DFT results

SevenNet-0+D3(BJ) (machine-learned potential) gives Sb3S3O2 (I4/mmm) (-1.5% biaxial strain in the (001) plane) a mean atomic volume of 18.6 A^3/atom.
PET-OMat-S (machine-learned potential) predicts that hexagonal Ag3Sn (P6_3/mmc) (-0.8% biaxial strain in the (10-10) plane) has a mean atomic volume of 19.4 A^3/atom. Experimentally, unstrained Ag3Sn (Pmmn) has a volume of 18.49 Å³/atom (diffraction).
r²SCAN predicts that orthorhombic CaPdSn2 (Cmcm) has a mean atomic volume of 24.7 A^3/atom.
r²SCAN gives cubic CTa (F-43m) a mean atomic volume of 14.0 A^3/atom. When CTa (Fm-3m) is measured, the volume is 11.04 Å³/atom (diffraction).
r²SCAN predicts that Ni3Pt4Cu (P4/mmm) (remark: doubtful) has a mean atomic volume of 13.2 A^3/atom.
HSE06 gives Hf2RuPdAs2 (I-42d) a mean atomic volume of 18.4 A^3/atom.
r2SCAN+D3(BJ) gives monoclinic S8Sn2TiV (P2/m) (-1% biaxial strain in the (001) plane) a mean atomic volume of 20.5 A^3/atom.
PBEsol gives triclinic PbSnTe2 (P-1) (P-1 order) a mean atomic volume of 32.0 A^3/atom.
PBEsol gives rhombohedral ordered In0.4Al0.6P (R3m) (+1% biaxial strain in the (0001) plane) a mean atomic volume of 22.7 A^3/atom.
PBEsol predicts that U2TlSe6 (Immm) (+3.6% biaxial strain in the (001) plane) has a mean atomic volume of 26.4 A^3/atom. When unstrained U2TlSe6 (Immm) is measured, the volume is 26.97 Å³/atom (100 K, diffraction).
r²SCAN gives orthorhombic CoRhSiTi (Cmmm) (at 2.5 GPa) a mean atomic volume of 12.5 A^3/atom.
PET-OMat-S (machine-learned potential) gives orthorhombic AlMo5 (Cmmm) a mean atomic volume of 15.6 A^3/atom.
LDA predicts that SO2 (Aea2) has a mean atomic volume of 13.9 A^3/atom. As measured, SO2 (Aea2) has a volume of 18.45 Å³/atom (143 K, diffraction).
r²SCAN predicts that cubic BiP3Y4 (Pm-3m) (at 0.5 GPa) has a mean atomic volume of 25.0 A^3/atom.
vdW-DF-cx predicts that monoclinic C7H12Cl6N6O6 (C2) (at 2 GPa) has a mean atomic volume of 10.4 A^3/atom. Experimentally, C7H12Cl6N6O6 (C2) at ambient pressure has a volume of 12.30 Å³/atom (295 K, diffraction).
r²SCAN predicts that hexagonal Ge6Pt6Ti (P6/mmm) has a mean atomic volume of 16.7 A^3/atom.